compound; space group; system; functional; remark; result; experimental value
intermetallic Ti₂CrCo₃; P6₃/mmc; -; DFT (PBE); -; formation energy -0.3 eV/atom; -
NaBiHf2O6; P4mm; -; r2SCAN meta-GGA; doubtful; hole mass (harmonic mean over directions) 1.804 m_e; -
GaCuOTe; P3m1; under 4.5 GPa; DFT (PBEsol); -; theoretical band gap 0.0 eV; -
zinc-blende BP; -; -; HSE06 hybrid DFT; -; theoretical band gap 2.1 eV; band gap = 2.0 eV (zinc blende)
eta-Cu2In; P63/mmc; -; DFT (PBEsol); -; density of states within about 0.2 eV of the Fermi level 0.199 states/eV per atom; -
PtNi3; P2/m; -; DFT (PBE); -; "density of states within about 0.2 eV of the Fermi level 1.376 states/eV per atom; mean Fermi velocity 2.733 10⁵ m/s; spin polarisation near the Fermi level -57.21 %; largest spin moment on one atom 0.709 μB"; -
2H-WSe₂; -; under 0.5 GPa; GFN1-xTB (tight binding); -; volume 19 Å³/atom; WSe2 (P63/mmc) at ambient pressure: volume = 20.26 Å³/atom (diffraction)
SnBiInTe4; -; sheet, +1.5% biaxial strain in its plane; DFT (PBE); doubtful; ionization energy 4.9 eV; -
magnesium copper cobalt oxide (Mg₁₄CuCoO₁₆); P4/mmm; -1.5% (001) biaxial strain; DFT (PBEsol); -; strain normal to the (001) plane 1.153 %; -
barium scandium zirconium oxide (BaSc₂ZrO₆); P2₁/c; -; HSE06 hybrid DFT; -; theoretical band gap 4.7 eV; -
monoclinic BiBaO₃; C2/m; -; r2SCAN meta-GGA; doubtful: it includes the strain energy of another functional's geometry; formation energy -2.0 eV/atom; -
Na3MnCPO7; P21/m; -; DFT (PBEsol); -; largest spin moment on one atom 4.375 μB; -